Simulation summary

formula; symmetry; system; method; result; experimental value
fluorite-type CoSi2; Fm-3m; -1% biaxial strain in the (001) plane; SevenNet-l3i5 (machine-learned potential); mean atomic volume 12.8 A^3/atom; unstrained CoSi2 (Fm-3m): volume = 12.87 Å³/atom (diffraction)
ScCuOTe; Pmm2; -; DFT-PBE; lowest zone-centre optic mode frequency (negative when imaginary) 52.76 cm⁻¹; -